DFT results

Q: What does HISS give for MgPb4S5 (R-3m, rhombohedral) (at 1 GPa)?
A: The calculated VBM–CBM gap is 0.84 eV.

Task: estimate the HISS result for BaSi2 (P4332) (+1% biaxial strain in the (111) plane).
Answer: V/N 25.5 Å^3/atom
In the lab, unstrained BaSi2 (P-3m1) shows a volume of 25.20 Å³/atom (diffraction).

Q: What does DFT (PBEsol) give for Zn2NaCsP2 (P4mm, tetragonal)?
A: The E_f is -0.39 eV per atom.

Q: What does PBEsol+SOC give for Y2CrN (R-3m)?
A: The N(E) within ~0.2 eV of E_F is 0.954 states/eV per atom, the largest local magnetic moment (spin contribution) is 3.765 Bohr magnetons and the largest absolute orbital contribution to an atom's magnetic moment is 0.024 Bohr magnetons.

Task: estimate the rigid-ion Morse (force field) result for rhombohedral TiBaO3 (R3m, rhombohedral) (+1% biaxial strain in the (10-10) plane) (remark: doubtful).
Answer: V/N 13.0 Å^3/atom
In experiments on unstrained TiBaO3 (R3m), the volume is 12.84 Å³/atom (diffraction).

Task: estimate the DFT (PBEsol) result for ZrWGeSi3 (P4mm).
Answer: ρλ figure of merit for basal-plane transport 13.17 10⁻¹⁶ Ω m², ρ_0 × λ (∥ c) 31.88 10⁻¹⁶ Ω m², polycrystalline Poisson's ratio ν (Hill average) 0.191, longitudinal wave speed c_L in a polycrystal 6.615 km s⁻¹, polycrystalline transverse sound velocity 4.087 km s⁻¹ and elastic Debye temperature θ_D 543.4 K

Task: estimate the DFT (PBEsol) result for Au2HfSr (P4/mmm, tetragonal).
Answer: N(E) within ~0.2 eV of E_F 0.766 states/eV per atom

Q: What does HSE06 hybrid DFT give for Mo4TaNb (Cmmm, orthorhombic) (+4.5% shear strain between [100] and [001])?
A: The min. optical phonon freq. at Γ (imag. as negative) is 160.0 1/cm.

Q: What does HSE06 hybrid DFT give for CuMn2As2O8 (P-1)?
A: The largest local magnetic moment (spin contribution) is 4.593 Bohr magnetons.

Q: What does DFT (PBEsol) give for Al2Ni2ScLa (P-3m1, trigonal)?
A: The ρλ figure of merit for basal-plane transport is 15.92 10⁻¹⁶ Ω m², the ρ_0 × λ (∥ c) is 19.66 10⁻¹⁶ Ω m² and the polycrystalline Poisson's ratio ν (Hill average) is 0.402.

Q: What does DFT-LDA give for Ni2YP2 (P-3m1, trigonal) (remark: doubtful: it includes the strain energy of another functional's geometry)?
A: The E_f is -1.03 eV per atom.

Task: estimate the r2SCAN meta-GGA result for In2B5P3As4 (R3m, rhombohedral) (remark: doubtful: this method may have relaxed the cell to another structure than the given one).
Answer: N(E) within ~0.4 eV of E_F 0.146 states/eV per atom

Q: What does r2SCAN meta-GGA give for ZnHgCd2Te4 (P-4m2, tetragonal)?
A: The electron effective mass is 0.06 m₀.

Q: What does HISS give for AlGa2B2N5 (Imm2, orthorhombic) (at 2 GPa)?
A: The calculated smallest valence-to-conduction band gap at the same k-point is 4.970 eV.

Task: estimate the MACE-MPA-0 (machine-learned potential) result for Sn2Ru2LaCa (P4mm, tetragonal) (+4.5% biaxial strain in the (001) plane, other dimensions held) (remark: without LO-TO splitting).
Answer: ω_max(Γ) 156 1/cm

Task: estimate the r2SCAN meta-GGA result for TlLiCl2 (Cmcm, orthorhombic).
Answer: volumetric mass density 4.558 g/cm3, average nearest-neighbour interatomic distance 2.579 Å, unit cell dimension a 4.037 Å, b 14.35 Å, c 7.101 Å and average nearest-neighbor distance at the 2-coordinate Cl site 2.358 Å

Q: What does DFT (PBEsol) give for CuRu2Nb3 (P4/mmm, tetragonal)?
A: The ρ_0 × λ (∥ c) is 10.57 10⁻¹⁶ Ω m².

Task: estimate the r²SCAN0 result for B2NP (Pmn21, orthorhombic) (-2.25% uniaxial strain along [010], other dimensions held).
Answer: calculated VBM–CBM gap 2.16 eV

Task: estimate the SG4 result for MgCu4In (F-43m).
Answer: min. optical phonon freq. at Γ (imag. as negative) 96.01 1/cm

Q: What does HSE06 hybrid DFT give for CdFr2H4 (I4/mmm, tetragonal)?
A: The electron effective mass is 0.31 m₀.

Task: estimate the WC result for Ti2CSb (R-3m, rhombohedral).
Answer: N(E) within ~0.2 eV of E_F 0.850 states/eV per atom and average Fermi velocity 3.792 10⁵ m/s

Q: What does DFT (PBEsol) give for Ba2SiO4 (I4/mmm, tetragonal) (remark: without LO-TO splitting)?
A: The ω_max(Γ) is 671 1/cm.
Experiment gives Ba2SiO4 (Pnma) a highest zone-centre phonon of 910 cm⁻¹ (powder, Raman).

Task: estimate the r2SCAN meta-GGA result for BaNa2SiS4 (I-42m, tetragonal).
Answer: E_f -1.55 eV per atom

Q: What does HSE06 hybrid DFT give for RbCl2F (P4/mmm, tetragonal) (+1% uniaxial strain along [100])?
A: The calculated VBM–CBM gap is 4.15 eV.

Task: estimate the r2SCAN meta-GGA result for GaInAsP (P-4m2, tetragonal).
Answer: min. optical phonon freq. at Γ (imag. as negative) 52.34 1/cm

Q: What does HSE06 hybrid DFT give for AlMoOCl4 (C2/m, monoclinic) (remark: doubtful: it includes the strain energy of another functional's geometry)?
A: The E_f is -1.19 eV per atom.

Task: estimate the DFT-LDA result for Pt2Y2La2O (I4/mmm, tetragonal).
Answer: E_f -1.66 eV per atom

Q: What does HSE06 hybrid DFT give for MgAl2Te4 (P4/nbm)?
A: The calculated VBM–CBM gap is 0.58 eV.

Q: What does PBEsol+SOC give for AuGaTe2 (I-42d)?
A: The polycrystalline shear modulus in the Voigt-Reuss-Hill approximation is 20.32 GPa, the Young's modulus (Voigt–Reuss–Hill average) is 54.24 GPa, the elastic stiffness constant C11 is 72.41 GPa, the elastic stiffness constant C12 is 46.76 GPa, the elastic stiffness constant C13 is 45.99 GPa and the elastic stiffness constant C33 is 69.58 GPa.

Task: estimate the HISS result for CaNaRb2F6 (Fm-3m, cubic) (at 12 GPa) (remark: doubtful: a missing or small moment may come from starting with too little spin, or none).
Answer: N(E) within ~0.2 eV of E_F 1.298 states/eV per atom

Q: What does MACE-MPA-0 (machine-learned potential) give for Zr6CSb (R-3, rhombohedral)?
A: The elastic stiffness constant C44 is 35.78 GPa, the polycrystalline Poisson's ratio ν (Hill average) is 0.327, the longitudinal wave speed c_L in a polycrystal is 4.868 km s⁻¹, the polycrystalline transverse sound velocity is 2.470 km s⁻¹ and the elastic Debye temperature θ_D is 300.9 K.

Task: estimate the rVV10 result for B19 TiAu (Pmma) (+0.5% biaxial strain in the (001) plane).
Answer: N(E) within ~0.2 eV of E_F 0.941 states/eV per atom, average Fermi velocity 2.905 10⁵ m/s, spin polarization ratio near the Fermi energy 22.40 %, largest local magnetic moment (spin contribution) 0.693 Bohr magnetons, strain energy E_s 0.390 meV atom⁻¹ and mean in-plane stress (negative in compression) 0.890 GPa
Measurements on TiAu (Pmma) find an ordered moment of 0.15 μB (for Ti, at 2 K, by neutron diffraction, on a polycrystal).